crystal  space group  functional  remark  formation energy from the elements [eV/atom]  measured
W3GeSi5  Fmm2  SevenNet-0 (machine-learned potential)  -  -0.33  -
ordered MgSn$_{0.5}$Ge$_{0.5}$O$_3$  R3  r2SCAN  -  -2.34  -
Mg$_4$Pr$_5$Mn$_2$ intermetallic  Pbam  PBE  -  0.05  -
alpha-caesium lead iodide  Pm$\bar{3}$m  r2SCAN  -  -1.32  CsPbI3 (Pnma): formation enthalpy = -538.9 kJ/mol (solution calorimetry in DMSO)
CuSbS$_2$ (copper antimony disulfide)  R$\bar{3}$m  r2SCAN+SOC  -  -0.14  CuSbS2 (Pnma): formation enthalpy = -126.9 kJ/mol (powder, 298 K, EMF with a Cu+ solid electrolyte)
KYTi2O6  P4/mmm  TPSS  doubtful: it includes the strain energy of another functional's geometry  -3.06  -
ordered W$_{0.5}$Mo$_{0.5}$Ge$_{0.5}$Si$_{1.5}$  P4mm  LDA  -  -0.41  -
In$_3$GaAl$_2$N$_6$ (indium gallium aluminum nitride)  P3m1  LDA  doubtful: it includes the strain energy of another functional's geometry  -0.67  -